Calculated properties

PbSb2O6-type calcium metaantimonate (#162), point defect Ag(i) by r2SCAN, against HSE06's band edges => donor depth below E_c 0.65 eV, depth of the deepest CTL from the closest band edge 1.47 eV
Y3Mg3N (#227) by r²SCAN => K_0 64 GPa
ordered InSb0.125As0.875 (#216), point defect Se(i) by the study of a defect (r2SCAN+rVV10, against HSE06's band edges) => formation energy of the defect with the Fermi level at mid-gap, under growth conditions that favour it 2.36 eV, formation energy of the interstitial with the Fermi level at midgap, referenced to the pure element 1.46 eV
PbZrO4 (#13), (111) surface by r²SCAN => surface formation energy 1.06 J/m²
TlCuTe (#11) by r2SCAN+rVV10 => shear modulus of elasticity 13 GPa, modulus of elasticity 34 GPa
CaIrO4 (#4) by r²SCAN => E_form -1.59 eV/atom
SrCuSb2 (#62), (100) surface, sites: 1 by RPA, on RPBE's structures => OH adsorption energy E_ads calculated within the random-phase approximation (RPA) -0.92 eV
Mn5Al8 (#217), (211) surface by r²SCAN => surface formation energy 1.66 J/m²
Mn2Te3O8 (C2/c) by r2SCAN+U => net magnetization 0.00 μB per atom
AgPd2Se3 (#164) by r²SCAN => net magnetization 0.00 μB per atom
Pt2AlCrO8 (#71), neutral point defect Va(O), oxygen-rich environment by r2SCAN+U => defect formation energy 2.64 eV
TlHoS2 (#166) by HSE06 with spin-orbit coupling where it matters, averaged at 300 K, over all directions (remark: without spin-orbit coupling) => average effective mass of holes with the HSE06 hybrid functional 0.33 m₀
TlNbB2O6 (#33) by r²SCAN => average volume per atom 13.7 Å³ per atom [experiment: volume 13.69 Å³/atom (diffraction)]
kutnahorite (CaMn(CO3)2) by r2SCAN+rVV10 => shear modulus of elasticity 39 GPa, modulus of elasticity 104 GPa
Ni3Sn (#59), (121) surface, spin-restricted by r²SCAN => surface formation energy 1.75 J/m²
Ca5Al2Sb6 (#55) by HSE => theoretical E_g^dir 0.65 eV, theoretical band gap with SOC 0.57 eV, density 4.29 g cm⁻³, ΔE vs. competing phases -15 meV/atom [experiment: optical gap 0.65 eV (Ca5Ga2As6 type, optical absorption), band gap 0.5 eV, density 4.31 g/cm³ (theoretical density from unit cell)]
corundum-type diindium trioxide (#167), (01-12) surface by r²SCAN => VBM depth below vacuum 6.17 eV [experiment: In2O3 (Ia-3): ionisation energy 8.15 eV]
ZrMnGe (#62) by r2SCAN+rVV10 => max. atomic moment 3.42 μB, μ_0M 0.00 T, absolute DOS spin polarization at E_F 0.00 %, min(E_non-FM) − E_FM -50 meV per magnetic atom
Hf5Ga3 (#193) by r2SCAN+rVV10 => shear modulus of elasticity 83 GPa, modulus of elasticity 205 GPa
MoTc2B (#63), (023) surface by r²SCAN => surface formation energy 3.27 J/m²
MnCuAl2 (#123), (001) surface by r²SCAN => surface formation energy 1.74 J/m²
Ta11OsSi24 (#5), (21-1) surface by r²SCAN => surface formation energy 1.99 J/m²
BiCo8O4(PO4)3F4 (#1) by r2SCAN+U (remark: or more) => maximum eigenvalue of the hole effective-mass tensor 50 m₀
Mg3Pd4In2 (#166) by r2SCAN+rVV10 => weighted surface energy of the Wulff shape 1.366 J/m², dominant facet family's share of the equilibrium crystal shape (ECS) area 31 %, Wulff shape flatness 1.01, elongation ratio of the Wulff shape 1, Wulff shape sphericity Ψ 0.95, ΔE_f (5 nm particle) -0.462 eV/atom